Q: What does DFT-PBE give for ordered Sn0.5Si0.5O2 (F-43m)?
A: The mean electron mass is 0.48 electron masses.

Task: estimate the r2SCAN+D4 result for wurtzite SiC (wurtzite starting geometry).
Answer: energy relative to the R3m structure 3.43 meV/atom

Q: What does DFT-PBE give for RhGe (Pm-3m) (+2.25% shear, axes [110] and [001])?
A: The density of states within about 0.2 eV of the Fermi level is 1.194 states/eV per atom, the mean Fermi velocity is 3.355 10⁵ m/s, the energy relative to the unstrained cell is 0.756 meV/atom and the shear stress is 0.830 GPa.

Task: estimate the DFT-r2SCAN result for CuInSn (I4mm) (under 1 GPa pressure).
Answer: volume 20.4 Å³ per atom

Task: estimate the r2SCAN+rVV10 result for CaAl2HfO6 (P4/mmm).
Answer: volume 9.6 Å³ per atom

Task: estimate the DFT-PBEsol result for La3FeAl2O9 (Cmmm).
Answer: volume 10.8 Å³ per atom

Task: estimate the DFT-r2SCAN result for SnPbZrTiO6 (Imm2) (biaxial ε∥ = +2.4%, (001) plane).
Answer: lattice constant a 5.753 Å, lattice constant b 5.815 Å, lattice constant c 8.245 Å, density 6.755 g/cm³, mean distance to the nearest neighbour 2.047 Å and shortest distance from O to its first shell of neighbours 1.797 Å

Task: estimate the rVV10 result for MgI2 (P42/nmc).
Answer: bulk modulus 15 GPa

Task: estimate the DFT-PBEsol result for HfZrCN (P4/mmm) (under 4.5 GPa pressure).
Answer: density of states within about 0.2 eV of the Fermi level 0.231 states/eV per atom and mean Fermi velocity 8.584 10⁵ m/s

Task: estimate the DFT-PBEsol result for Hf3Zr2O10 (I4/mmm).
Answer: mean electron mass 0.92 electron masses

Task: estimate the GW (G0W0@LDA) result for H (Cmmm).
Answer: calculated band gap 14.08 eV
When H2 (solid, P63/mmc) is measured, the optical gap is 10.9 eV (electronic excitation threshold at zero pressure).

Task: estimate the PBEsol+D3(BJ) result for NaTl-type LiGa (in the LiAl lattice).
Answer: lowest optical phonon at the zone centre (negative if imaginary) 169.6 cm⁻¹

Task: estimate the rev-vdW-DF2 result for In6Sb5N (P31m).
Answer: density of states within about 0.4 eV of the Fermi level 0.107 states/eV per atom

Q: What does rVV10 give for AlB5N4Sb2 (P3m1)?
A: The volume is 12.8 Å³ per atom.

Task: estimate the revPBE+D3 result for low cristobalite (SiO2) (under 8 GPa pressure).
Answer: volume 10.7 Å³ per atom
When SiO2 (P41212) at ambient pressure is measured, the volume is 14.35 Å³/atom (diffraction).

Q: What does GW (G0W0@PBEsol) give for SrTiO3 (P4mm)?
A: The calculated band gap is 3.46 eV.
As measured, SrTiO3 (perovskite) has a band gap of 3.2 eV (n-type anode, band-gap light photon energy).

Task: estimate the PET-OMAD-S (machine-learned potential) result for orthorhombic FeS2 (biaxial ε∥ = +2%, (001) plane).
Answer: lowest optical phonon at the zone centre (negative if imaginary) 200.0 cm⁻¹

Task: estimate the DFT-PBEsol result for NbSi3C4 (P3m1).
Answer: density of states within about 0.4 eV of the Fermi level 0.170 states/eV per atom

Q: What does DFT-PBEsol give for ScTaO4 (P-1) (under uniaxial strain of +1% in the [100] direction)?
A: The volume is 10.9 Å³ per atom.

Task: estimate the DFT-HSE06 result for a sheet of As4Se3S3 (+2% uniaxial strain along a shortest lattice vector).
Answer: calculated band gap 2.93 eV

Q: What does PET-OMAD-S (machine-learned potential) give for ordered Sn0.25Ge0.75 (P-4m2)?
A: The lowest optical phonon at the zone centre (negative if imaginary) is 53.94 cm⁻¹.

Task: estimate the SevenNet-l3i5+D3(BJ) (machine-learned potential) result for Sn2Ge5Si (Aem2).
Answer: volume 24.9 Å³ per atom

Task: estimate the DFT-PBEsol result for Mo2BC (I-4m2) (biaxial ε∥ = -2%, (001) plane).
Answer: volume 9.9 Å³ per atom

Task: estimate the DFT-PBE result for In4Ga3As7 (R3m) (ordered, space group R3m, 29% unlike pairs).
Answer: lattice constant a 4.246 Å, lattice constant c 72.96 Å, density 5.216 g/cm³ and mean distance to the nearest neighbour 2.564 Å

Q: What does GFN1-xTB (tight binding) give for B2NP (P3m1) (remark: without LO-TO splitting)?
A: The top optical phonon is 938 cm⁻¹.

Q: What does PET-MAD-S 1.6 (machine-learned potential) give for TiMoN2 (P-3m1)?
A: The energy of formation is -1.15 eV per atom.

Q: What does PET-OMat-S (machine-learned potential) give for InGa5N6 (Cm)?
A: The volume is 12.4 Å³ per atom.

Q: What does r2SCAN+D3(BJ) give for WTiSe2Te2 (P3m1)?
A: The density is 7.488 g/cm³, the mean distance to the nearest neighbour is 2.612 Å, the lattice constant a is 3.504 Å, the lattice constant c is 13.45 Å and the mean distance from the Ti site to its 6 nearest neighbours is 2.648 Å.

Q: What does MACE-MPA-0 (machine-learned potential) give for GaAlP2 (P-4m2) (+1.5% biaxial strain in the (001) plane, other dimensions held) (remark: without LO-TO splitting)?
A: The top optical phonon is 423 cm⁻¹.

Q: What does DFT-PBE give for Zn4GeSiO8 (I-4)?
A: The mean electron mass is 0.29 electron masses.

Q: What does PW91 give for a freestanding sheet of GeBi2Te4?
A: The hole mass (harmonic mean over directions) is 0.587 m_e.

Task: estimate the DFT (LDA) result for GaGe2SbS5 (P3m1).
Answer: volume 19.4 Å³ per atom